Formula  Space group  Case  Theory  Remark  Result  experiment
zinc blende cadmium telluride  -  -  HSEsol  -  εs 9.9  static permittivity = 10.2 (zincblende, 300 K)
MnP-type nickel monosilicide  -  -  BEEF-vdW  -  mean atomic volume 12.3 Å³/atom  volume = 12.15 Å³/atom (diffraction)
AlB2-type tantalum diboride  P6/mmm  -  HSE06, corrected for spin-orbit coupling  -  formation enthalpy -0.71 eV/atom  formation enthalpy = -51.7 kcal/mol (298 K)
rock salt strontia  -  -  rVV10  -  elastic constant C33 177 GPa; elastic constant C44 53.8 GPa; elastic constant C66 53.8 GPa  C44 = 55.6 GPa (rocksalt)
Rb2Cu2TiS4  P42/mcm  -  vdW-DF-cx  -  mean atomic volume 22.4 Å³/atom  volume = 22.95 Å³/atom (153 K, diffraction)
C15 LaRh2  Fd-3m  -  PBEsol  -  mean atomic volume 18.1 Å³/atom  volume = 18.49 Å³/atom (diffraction)
holmium cobaltite (HoCoO3)  Pnma  -  r2SCAN+D3  -  formation enthalpy -2.70 eV/atom  -
Ce-Ni-Al compound CeNi2Al3  P6/mmm  -  AM05  -  magnetic moment per atom 0.00 μ_B/atom  -
Cs2CuNbSe4 (cesium copper niobium selenide)  Fddd  on the r2SCAN+rVV10 structure  B3LYP  -  calculated smallest valence-to-conduction band separation at the same k-point 3.31 eV  -
smithsonite (zinc carbonate)  -  -  PBE0  -  calculated smallest valence-to-conduction band separation at the same k-point 7.59 eV  -
MnV2O4  Fd-3m  -  rev-vdW-DF2  -  isotropic shear modulus 43.0 GPa; effective isotropic Young modulus Y 119 GPa; aggregate Poisson's ratio 0.384; elastic constant C11 226 GPa; elastic constant C12 144 GPa; elastic constant C13 144 GPa  -
Ba2GdInTe5 (barium gadolinium indium telluride)  Cmc21  -  r2SCAN+D4  in its own antiferromagnetic order  magnetic moment per atom 0.00 μ_B/atom  -
K2AgIn3Se6  C2/c  on the r2SCAN+rVV10 structure  LC-ωPBE  -  calculated VBM–CBM gap 6.72 eV  -
tetragonal BiOI  P4/nmm  -  BLYP  it relaxed far from the starting structure  highest Γ phonon frequency (with NAC) 443 cm⁻¹  -
La10OSe14  I41/acd  -  RPBE  -  cell parameter a 16.172 Å; lattice parameter c 21.424 Å  a = 15.92, c = 21.065 Å (293 K, diffraction)
full-Heusler Ni2HfSn  -  -  LAK  -  cell parameter a 6.314 Å  a = 6.237 Å (AlCu2Mn type, powder)